DFT results

DFT-HSE06 predicts that YZrF₆ [Fm3̄m, no. 225] has a mean atomic volume of 19.6 Å3/atom.
DFT-r2SCAN predicts that In₂AlN₃ [P3̄m1, no. 164] (ε_biax = +0.8% in the (0001) plane) has a mean atomic volume of 11.3 Å3/atom.
DFT-PBEsol gives GeTa₃C₃Sn [Amm2, no. 38] a lowest q = 0 optical phonon frequency ν_opt (minus sign if imaginary) of 67.88 cm^-1.
vdW-DF3-opt2 gives cadmium thioaluminate (CdAl₂S₄) [R3̄m, no. 166] a calculated lowest direct bandgap of 1.355 eV. In experiments on CdAl2S4 (I-4), the optical gap is 3.94 eV (assuming a direct transition, at 85 K, from optical transmittance and reflectance, on a single crystal).
PBEsol+U predicts that Gd₃GaO [Pm3̄m, no. 221] (remark: not the ground state) has a calculated E_g of 0.00 eV.
PET-OMAD-S (machine-learned potential) predicts that CaMg₂Bi₂ [P3̄m1, no. 164] (ε_biax = +1.5% in the (0001) plane) has an isotropic average of the lattice thermal conductivity tensor at 300 K of 3.263 W/m·K, a phonon thermal conductivity κ_ph in the plane normal to c at 300 K of 3.308 W/m·K, a lattice contribution to the c-axis thermal conductivity at 300 K of 3.173 W/m·K and an average lattice thermal conductivity of the isotopically pure crystal at 300 K of 3.277 W/m·K. When unstrained CaMg2Bi2 (P-3m1) is measured, the thermal conductivity is 2.91 W/(m K) (polycrystal, 295 K, less the electrons' part, measured total less Wiedemann-Franz electronic part). When unstrained CaMg2Bi2 (P-3m1) is measured, the thermal conductivity is 2.9 W/(m K) (polycrystal, 302 K, less the electrons' part).
DFT (LDA) predicts that Hf₃S₅Se [Cm, no. 8] (remark: doubtful) has an average electron effective mass of 0.55 m_e.
DFT-PBEsol gives Ga2AsP [P-4m2] (3 + 3 superlattice) an isotropic average of the lattice thermal conductivity tensor at 300 K of 28.22 W/m·K, a phonon thermal conductivity κ_ph in the plane normal to c at 300 K of 31.73 W/m·K, a lattice contribution to the c-axis thermal conductivity at 300 K of 21.20 W/m·K and an average lattice thermal conductivity of the isotopically pure crystal at 300 K of 28.89 W/m·K. When GaP0.5As0.5 (alloy, F-43m) is measured, the thermal conductivity is 0.14 W/(cm K) (polycrystal, 273 K, Te-, Se- or Si-doped, n = 2-4e18 cm-3).